MACE-MPA-0+D3(BJ) (machine-learned potential) run on Ca2ZnO3 (Pnma) finished: volume = 12.7 Å³/atom
LDA run on tetragonal copper(I) tetraiodomercurate(II), -3% [001] uniaxial strain finished: volume = 30.8 Å³/atom; vs experiment: unstrained Cu2HgI4 (I-42m): volume 32.45 Å³/atom (diffraction)